{"formula": "Cs2Hg3S4", "sg": "Ibam, no. 72", "xc": "GGA-PBE", "calculated maximum gap around the Fermi energy [eV]": 1.844, "calculated E_gap (HOMO-LUMO) [eV]": 1.844, "experiment": "optical gap = 2.8 eV (roughly, at an unstated temperature)"}
{"formula": "CdHgS2", "sg": "Cm", "case": "under +0.8% of biaxial strain in the (10-10) plane", "xc": "HSEsol", "calculated maximum gap around the Fermi energy [eV]": 1.048, "calculated E_gap (HOMO-LUMO) [eV]": 1.048}
{"formula": "Sc2GaAlO6", "sg": "R3, no. 146", "xc": "HSE06", "calculated maximum gap around the Fermi energy [eV]": 6.198, "calculated E_gap (HOMO-LUMO) [eV]": 6.198}
{"formula": "boron phosphide (BP)", "case": "O_P in a sheet, 1 of 16 replaced", "xc": "LDA", "remark": "doubtful", "calculated maximum gap around the Fermi energy [eV]": 0.915}